Computed values

[HSEsol] cubic Ba₂CdSeO₆ [Fm3̄m]: conduction-band effective mass = 0.24 m_e
[rVV10] monoclinic C₆H₆IP [P2₁/m], 1 GPa: conduction-band effective mass = 1.12 m_e
[r2SCAN] Hg2Mg3S4Se [R3m]: conduction-band effective mass = 0.16 m_e
[HISS+SOC] Zn2HfZrN4 [P2/m] (remark: doubtful): conduction-band effective mass = 0.52 m_e
[HSE06] tetragonal Na₂GaBO₄ [I4̄]: conduction-band effective mass = 0.44 m_e
[r2SCAN] monoclinic Ba₂Zn₂PSbO [Cm], in the Ba₂Zn₂PAsO lattice: conduction-band effective mass = 0.26 m_e
[LDA] rhombohedral InAlO₃ [R3c]: conduction-band effective mass = 0.29 m_e
[PBEsol] tetragonal Sr₃Sc₂Cu₂O₅Se₂ [I4/mmm]: conduction-band effective mass = 0.29 m_e
[HSE06] C5FeSe5 [C2/c]: conduction-band effective mass = 2.80 m_e
[rev-vdW-DF2] 3R-MoSe2 [R3m], -1% uniaxial strain along [0001]: conduction-band effective mass = 0.59 m_e [measured: MoSe2 (1H monolayer, P63/mmc): electron mass = 0.8 m_e (monolayer, temperature dependence of Shubnikov-de Haas oscillation amplitude)]
[PBEsol] tetragonal Ga₇N₂P₅ [I4̄m2], +2.25% axial strain in the [001] direction (remark: doubtful: the gap is so narrow that the bands may be inverted): conduction-band effective mass = 0.06 m_e
[LDA (VWN)] rock-salt CsF [Fm-3m]: conduction-band effective mass = 0.39 m_e